[r2SCAN+U] ilmenite-type NiMnO3: maximum local magnetic moment = 2.57 Bohr magnetons, μ_0M_s = 0.25 T, energy by which FM order is favored over the best competing order = -62 meV per magnetic atom; vs expt.: ordered moment = 2.2 μB (for Mn, neutron diffraction), saturation magnetisation = 0.126 T (ilmenite, 298 K)
[r²SCAN] tetragonal FeAu (P4/nmm): maximum local magnetic moment = 3.03 Bohr magnetons, μ_0M_s = 1.17 T, spin polarization ratio at the Fermi energy (absolute value) = 61 %, energy by which FM order is favored over the best competing order = 16.3 meV per magnetic atom; vs expt.: FeAu (P4/mmm): ordered moment = 2.5 μB (film, for Fe)
[r²SCAN] Sm2ScSi2 (P4/mbm) (remark: 4f moments left out): maximum local magnetic moment = 0.17 Bohr magnetons, μ_0M_s = 0.06 T, spin polarization ratio at the Fermi energy (absolute value) = 11 %, energy by which FM order is favored over the best competing order = 12 meV per magnetic atom
[r2SCAN+rVV10] orthorhombic Mg2MnN2 (Immm): maximum local magnetic moment = 2.84 Bohr magnetons, μ_0M_s = 0.00 T, energy by which FM order is favored over the best competing order = -66 meV per magnetic atom
[r2SCAN0] monoclinic Cs15Ca16PdI16Br32 (Cm) (remark: the magnetic order is undecided): maximum local magnetic moment = 0.76 Bohr magnetons, μ_0M_s = 0.00 T
[r²SCAN] tetragonal Mg2HfZr4TiN8 (I4/mmm): maximum local magnetic moment = 0.28 Bohr magnetons, μ_0M_s = 0.03 T, spin polarization ratio at the Fermi energy (absolute value) = 8 %
[r2SCAN+U] rhombohedral NiAl2TiO6 (R3) (remark: the magnetic order is undecided): maximum local magnetic moment = 1.68 Bohr magnetons, μ_0M_s = 0.25 T, energy by which FM order is favored over the best competing order = 0.0 meV per magnetic atom
[r²SCAN] orthorhombic YFeB2 (Pnma): maximum local magnetic moment = 2.03 Bohr magnetons, μ_0M_s = 0.00 T, spin polarization ratio at the Fermi energy (absolute value) = 0.00 %, energy by which FM order is favored over the best competing order = -34 meV per magnetic atom
[r²SCAN] CuSi5(P2O7)6 (P-1) (remark: the magnetic order is undecided): maximum local magnetic moment = 0.67 Bohr magnetons, μ_0M_s = 0.02 T
[r2SCAN+U+rVV10] rhombohedral CuNiF6 (R-3): maximum local magnetic moment = 2.17 Bohr magnetons, μ_0M_s = 0.13 T
[r²SCAN] La3Th2Ge3 (P63/mcm): maximum local magnetic moment = 0.26 Bohr magnetons, μ_0M_s = 0.12 T, spin polarization ratio at the Fermi energy (absolute value) = 31 %, energy by which FM order is favored over the best competing order = 23 meV per magnetic atom
[r2SCANh] triclinic Y16PdGa15O48 (P-1) (remark: the magnetic order is undecided): maximum local magnetic moment = 0.58 Bohr magnetons, μ_0M_s = 0.01 T
[r²SCAN] triclinic Co4Sc3Cr2V3O16 (P1): maximum local magnetic moment = 2.50 Bohr magnetons, μ_0M_s = 0.00 T, energy by which FM order is favored over the best competing order = -62 meV per magnetic atom
[r2SCAN+U] LaMn3Fe4O12 (Im-3): maximum local magnetic moment = 3.95 Bohr magnetons, μ_0M_s = 0.00 T, energy by which FM order is favored over the best competing order = -130 meV per magnetic atom
[r2SCAN+rVV10] NdCoGe (P4/nmm) (remark: 4f moments left out): maximum local magnetic moment = 1.47 Bohr magnetons, μ_0M_s = 0.00 T, spin polarization ratio at the Fermi energy (absolute value) = 0.00 %, energy by which FM order is favored over the best competing order = -38 meV per magnetic atom
[r²SCAN] orthorhombic CoReN2 (Pmm2) (remark: the magnetic order is undecided): maximum local magnetic moment = 1.94 Bohr magnetons, μ_0M_s = 0.54 T, spin polarization ratio at the Fermi energy (absolute value) = 100 %, energy by which FM order is favored over the best competing order = 1 meV per magnetic atom